First-principles data

C6H12 in P21/c by HSE06+D3 → calculated Eg (direct) 8.260 eV
Sr3V2O8 in C2, -0.8% biaxial strain in the (001) plane by HSE06 hybrid DFT → calculated Eg (direct) 5.440 eV; vs experimental value: unstrained Sr3V2O8 (R-3m): band gap 3.45 eV (powder, 295 K, UV-visible diffuse reflectance)
C4H12F4O2Se2Sn2 in P-1 by PBEsol+D3(BJ) → calculated Eg (direct) 3.966 eV
AgVO3 in C2/m by DFT (PBEsol) → calculated Eg (direct) 1.448 eV
sodium chromate (Na2CrO4) in R-3, (0001) biaxial strain, ε = -1% by HSE06 hybrid DFT → calculated Eg (direct) 4.405 eV
PbGe7SeTe7 in Cm, [100] axis strained uniaxially by -4.5% by PBE0 → calculated Eg (direct) 1.580 eV
HgZnSeTe in Pmn21, +1% uniaxial strain along [100], other dimensions held by HSE06 hybrid DFT → calculated Eg (direct) 0.575 eV
Cs2NiTeO6 in P-3m1, at 4 GPa by HSE06 hybrid DFT → calculated Eg (direct) 3.387 eV